* Co4Fe in P-3m1, (0001) face, 20.2 Å slab: r2SCAN meta-GGA magnetization M 2.0 μB/atom
* GaRhFeRu in F-43m, (110) face, 8.4 Å slab: WC magnetization M 1.0 μB/atom
* Al2Co3Si in P4/mmm: DFT (PBEsol) magnetization M 0.2 μB/atom
* NiCs2Br5 in I4mm: DFT (PBEsol) magnetization M 0.1 μB/atom
* Co3Ti in P63/mmc, (0001) face, 6.2 Å slab: PBEsol+SOC magnetization M 0.7 μB/atom
* Heusler InCu2Nd, (110) face, 4.7 Å slab: MS-B86bl magnetization M 1.0 μB/atom
* CuNiF6 in R-3, (11-20) face, 12.2 Å slab: vdW-DF-cx (remark: doubtful) magnetization M 0.1 μB/atom
* NiPSe3 (nickel phosphorus triselenide) in R-3, 2D slab, 2 layers thick: r2SCAN+D3(BJ) (remark: not the ground state) magnetization M 0.4 μB/atom
* PtCo2 in Pnma, (100) face, 10.3 Å slab: DFT-LDA magnetization M 1.3 μB/atom
* CoIr4 in I4/m, (110) face, 8.4 Å slab: PBEsol+SOC magnetization M 0.3 μB/atom
* inverse Heusler CoMn2Sb: HSE06 hybrid DFT (remark: doubtful) magnetization M 1.0 μB/atom; vs experiment: saturation moment per atom = 0.98 μB (polycrystal, 5 K, SQUID)
* TlDy in Pm-3m: HSE06 hybrid DFT magnetization M 2.5 μB/atom
* Rh3Ni in Pm-3m, (111) surface, 6.4 Å film: DFT-LDA magnetization M 0.4 μB/atom
* Pd4Fe in I4/m: optPBE-vdW magnetization M 0.9 μB/atom
* Ni3Fe2Mn in Amm2, (010) face, 5.2 Å slab: BEEF-vdW magnetization M 1.9 μB/atom
* Sn4Mn4YLa2 in Immm: HSE06 hybrid DFT (remark: not the ground state) magnetization M 1.6 μB/atom
* MnS5F in P1: DFT-LDA magnetization M 0.5 μB/atom
* FeWBaP2 in I-4m2, (100) face, 5.8 Å slab: r2SCAN meta-GGA magnetization M 0.5 μB/atom
* MnNi5Zn6 in Immm, (001) surface, 11.3 Å film: HSE06 hybrid DFT magnetization M 0.3 μB/atom
* Cr3Ca2O8 in C2/m: HSE06 hybrid DFT magnetization M 0.5 μB/atom
* IrMn2Si in F-43m, (110) face, 4.1 Å slab: HSE06 hybrid DFT magnetization M 2.2 μB/atom
* ZnAu2Fe in Fm-3m: DFT (PBEsol) magnetization M 0.7 μB/atom
* Mn2As in F-43m: mBEEF magnetization M 1.1 μB/atom
* BaFeRhAs2 in I-4m2, (100) surface, 4.0 Å film: WC magnetization M 0.5 μB/atom
* GaAl2Fe9 in Immm: DFT (PBEsol) magnetization M 1.5 μB/atom
* Pt2CoFe in Cm, (010) face, 8.0 Å slab: r2SCAN meta-GGA magnetization M 1.5 μB/atom
* Cr2Zr2HfN5 in C2/m, (010) face, 8.9 Å slab: DFT (PBEsol) magnetization M 0.5 μB/atom
* TiRuCoGe in F-43m, (110) surface, 8.4 Å film: DFT (PBEsol) magnetization M 0.0 μB/atom
* AlNi4 in Imma: HSE06 hybrid DFT magnetization M 0.4 μB/atom
* YFe4Ge2 in P42/mnm, (100) surface, 3.6 Å film: r2SCAN meta-GGA magnetization M 1.3 μB/atom
* low-temperature chromium(III) iodide: HISS magnetization M 0.8 μB/atom; vs experiment: saturation moment per atom = 0.775 μB (BiI3 type)
* GdBaO3 in R-3c, (10-10) face, 7.1 Å slab: r2SCAN meta-GGA magnetization M 1.2 μB/atom